DFT results

According to MACE-MPA-0 (machine-learned potential), PdS (P63/mmc) (+2% biaxial strain in the (0001) plane) (remark: without LO-TO splitting) has a top optical phonon of 197 cm⁻¹. When unstrained PdS (tetragonal PdS, P42/m) is measured, the highest zone-centre phonon is 400.1 cm⁻¹ (ceramic, 10 K, Raman scattering).